Computed values

Task: estimate the PET-OMat-S+D3(BJ) (machine-learned potential) result for Y₂ScAlN₄ [R3m] (R3m order with 30% unlike pairs).
Answer: volume per atom 12.0 Å³ per atom

As measured, Ru (P63/mmc) has a volume of 13.57 Å³/atom (diffraction).
Task: estimate the r²SCAN+rVV10 result for elemental ruthenium [Fm3̄m].
Answer: volume per atom 13.5 Å³ per atom

Experimentally, HgTe (F-43m) has a volume of 33.70 Å³/atom (diffraction).
Task: estimate the PBE+D3(BJ) result for wurtzite mercury(II) telluride [P6₃mc].
Answer: volume per atom 35.1 Å³ per atom

Task: estimate the PBE+D3(BJ) result for W₂Re₂S₃Se₅ [P3m1].
Answer: volume per atom 18.6 Å³ per atom

Task: estimate the PET-OMat-S (machine-learned potential) result for CuIn₄AuSn₄ [C2] (+1.5% biaxial strain in the (001) plane).
Answer: volume per atom 25.5 Å³ per atom

When unstrained Ti3C2Si (P63/mmc) is measured, the volume is 11.89 Å³/atom (diffraction).
Task: estimate the GGA-PBE result for Ti3C2Si [P63/mmc] (-1.5% biaxial strain in the (0001) plane).
Answer: volume per atom 11.8 Å³ per atom

Q: What does r²SCAN give for ordered GaTe₀.₅S₀.₅ [Fmmm] (at 3 GPa)?
A: The volume per atom is 23.3 Å³ per atom.

Task: estimate the LDA result for Sc₂S₂Se [I4̄m2] (at 1.5 GPa).
Answer: volume per atom 22.4 Å³ per atom

Task: estimate the r²SCAN result for Be₅Sc [P6/mmm] (-0.5% biaxial strain in the (0001) plane).
Answer: volume per atom 10.3 Å³ per atom

Task: estimate the MACE-MPA-0+D3(BJ) (machine-learned potential) result for 2H-gallium(III) antimonide (-0.5% uniaxial strain along [0001]).
Answer: volume per atom 28.6 Å³ per atom

Task: estimate the GGA-PBE result for EuCaMn₄P₄ [P2/m] (-1.6% biaxial strain in the (001) plane).
Answer: volume per atom 16.6 Å³ per atom

When unstrained AgFeO2 (R-3m) is measured, the volume is 12.39 Å³/atom (diffraction).
Q: What does GGA-PBE give for silver iron oxide [Cmcm] (+2% uniaxial strain along [100])?
A: The volume per atom is 12.8 Å³ per atom.